First-principles data

T1-phase NaNbO3 (Cmcm), -3% biaxial strain in the (001) plane | PET-MAD-S 1.6 (machine-learned potential) | volume 11.2 Å³ per atom [expt.: unstrained NaNbO3 (Pbcm): volume 11.88 Å³/atom (diffraction)]